First-principles data

Crystal	Space group	Case	Theory	Average volume per atom [Å^3/atom]	measured
LaCuOSe	P4/nmm	(001)-plane biaxial strain: +1%	PBEsol	17.6	unstrained LaCuOSe (P4/nmm): volume 18.19 Å³/atom (diffraction)
HfCo6Ge4Si2	P-6m2	+2% biaxial strain in the (11-20) plane	MACE-MPA-0 (machine-learned potential)	13.2	-
Ru₂B₃	P6₃/mmc	(10-10)-plane biaxial strain: -1%	PET-MAD-S 1.6 (machine-learned potential)	9.3	unstrained Ru2B3 (P63/mmc): volume 9.36 Å³/atom (diffraction)
4H-SiC	-	-0.5% uniaxial deformation along [0001]	GFN1-xTB (tight binding)	11.3	unstrained SiC (R3m): volume 10.36 Å³/atom (diffraction)
omega-phase Ti	-	-	PBEsol	16.4	Ti (P63/mmc): volume 17.66 Å³/atom (diffraction)
ordered CdS₀.₅Se₀.₅	P3m1	(0001)-plane biaxial strain: -3.6%	MACE-MPA-0 (machine-learned potential)	27.0	-
NbV₄Si₃	I4/mcm	(001)-plane biaxial strain: +3.6%	PBEsol	14.1	-
GeSiCSn	R3m	(10-10)-plane biaxial strain: +2.4%	PBE	19.5	-